First-principles data

crystal; space group; case; theory; remark; result; experimental value
ThFr₂I₆; P-3m1, #164; -; hybrid DFT (HSE06); doubtful; average electron effective mass 1.47 m₀; -
Ga₃CuIr₄; I4/mmm, #139; neutral copper on the gallium site (Cu_Ga) (8-fold site), supercell size: 32 atoms; DFT (r2SCAN); -; electronic density of states near the Fermi level (within about 0.4 eV) 0.485 states/eV per atom; -
BaPdZnAl; R3m; neutral Zn-on-Al antisite, 32-atom cell, from the pure elements; PET-OMat-S (machine-learned potential); -; defect formation enthalpy ΔHf 0.24 eV; -
CuRh₃Sc₄; P4/mmm, #123; (110)-oriented surface, 6.7 Å thin film; DFT (PBEsol); -; specific surface energy 1.67 J m⁻²; -
brookite TiO₂; Pbca, #61; -; Buckingham (force field); -; mean atomic volume 10.6 Å³ per atom; volume 10.72 Å³/atom (diffraction)
AlZnCa; Imm2, #44; -; DFT (PBEsol); -; mean atomic volume 21.0 Å³ per atom; -
Ru4Ir5; I4/mmm; -; rMS-RPBEl; -; electronic density of states near the Fermi level (within about 0.2 eV) 0.876 states/eV per atom; -
MgCd3Hg2Te6; P1; Zn substituting for Hg (site 1 of 2), 1 in 4; DFT (r2SCAN); -; "a 4.607 Å; b lattice parameter 7.971 Å; c-axis lattice parameter 12.17 Å; mean dopant-site bond length (CN = 4) 2.686 Å; lattice volume change on a per-atom basis -1.759 %"; -
Cu₄MnS₅; I-4, #82; -; vdW-DF2; doubtful: it includes the strain energy of another functional's geometry; formation energy -0.36 eV atom⁻¹; -
In₂Pt₂Sr; C2/m, #12; (010)-oriented surface, 8.8 Å thin film; WC; doubtful: it includes the strain energy of another functional's geometry; specific surface energy 1.05 J m⁻²; -
ZnPS₃; -; neutral sulfur vacancy (V_S) (site 2 of 3) in a sheet, supercell size: 30 atoms; DFT (PBEsol); doubtful; IP 6.37 eV; -
AgH3NBr; P21/m; -; hybrid DFT (HSE06); -; "theoretical maximum gap around the Fermi energy 3.820 eV; theoretical occupied-unoccupied gap 3.820 eV"; -
Nb₂Ti₂C₃; C2/m, #12; (001)-oriented surface, 10.5 Å thin film; DFT (PBEsol); -; theoretical bandgap 0.00 eV; -
Bi₂BaAs; C2/m, #12; -; hybrid DFT (HSE06); -; electronic density of states near the Fermi level (within about 0.4 eV) 0.184 states/eV per atom; -
AlGa₂Mg₃; -; (010)-oriented film, thickness ≈ 7 Å, indexed as {001} in the underlying tetragonal cell; hybrid DFT (HSE06); -; work function φ 3.56 eV; -
K₂P₃; Fddd, #70; neutral phosphorus vacancy (V_P) (site 1 of 2), supercell size: 40 atoms, chemical potential limit: K-rich; DFT (PBEsol); -; defect formation enthalpy ΔHf 0.43 eV; -